| Crystal | Symmetry | Case | Method | Result | expt. |
|---|---|---|---|---|---|
| zinc-blende beryllium sulphide | - | under an applied pressure of 9 GPa | HSE06@PBE | calculated lowest direct bandgap 6.831 eV | - |
| Cs2PtI6 | Fm-3m | - | DFT (PBEsol) | calculated lowest direct bandgap 0.399 eV | band gap = 1.3 eV (powder, experimental gap) |
| hexagonal LuAuGe | P6_3mc, No. 186 | in the LaAuGe lattice | DFT (PBEsol) | average distance from each atom to its closest neighbor 2.793 Å; avg. NN distance at the Lu site (12 neighbors) 3.271 Å | - |
| D022 NbPd3 | - | - | PET-OMAD-S (machine-learned potential) | GH 88.20 GPa; polycrystalline Young's modulus (Hill) 231.9 GPa; stiffness matrix element C11 285.7 GPa; stiffness matrix element C12 175.1 GPa; stiffness matrix element C13 163.6 GPa; stiffness matrix element C33 301.2 GPa | - |